In experiments on Sc2O3 (Ia-3) at ambient pressure, the volume is 11.96 Å³/atom (diffraction). With GGA-PBEsol, we obtain for monoclinic scandium sesquioxide (under 6 GPa pressure) a V/N of 10.6 A^3/atom.
With TASK, we obtain for BiSF (P3m1) a directional harmonic mean hole mass ⟨1/mh*⟩⁻¹ of 1.136 m_e and a median optical excitation energy of 5.818 eV.